Calculated properties

Formula	Space group	System	Functional	Result	measured
KInO2	P63/mmc	+1% biaxial strain in the (11-20) plane	DFT-HSE06	lowest optical phonon at the zone centre (negative if imaginary) 49.13 cm⁻¹	-
rock-salt zirconium mononitride	Fm-3m	-	DFT-PBEsol	volume 11.8 Å³ per atom	volume 11.99 Å³/atom (diffraction)
AlCo<sub>2</sub>FeC	P4/mmm	-	DFT-r2SCAN	density of states within about 0.2 eV of the Fermi level 0.425 states/eV per atom; spin polarisation near the Fermi level -19.56 %; largest spin moment on one atom 2.110 μB	-
Be<sub>3</sub>CdS<sub>3</sub>Se	Pmm2	-3% uniaxial deformation along [100]	TM	energy relative to the unstrained cell 6.357 meV/atom; uniaxial stress, positive in tension -3.951 GPa	-